DFT results

PET-OMat-S (machine-learned potential) run on Mg₄ZnSeTe₄ (space group #44) finished: lowest zone-centre optic mode frequency (negative when imaginary) = 35.57 1/cm
LDA run on CoNi4Cu3 (space group Cmmm) finished: heat of formation = 0.1 eV per atom
HSE06 run on TiPdGe (space group P-62m) finished: mean atomic volume = 15 A^3/atom [observed: volume = 15.52 Å³/atom (293 K, diffraction)]
vdW-DF3-opt1 run on Pt₂Si (space group #225) (remark: without LO-TO splitting) finished: highest optical phonon frequency at Γ = 326 1/cm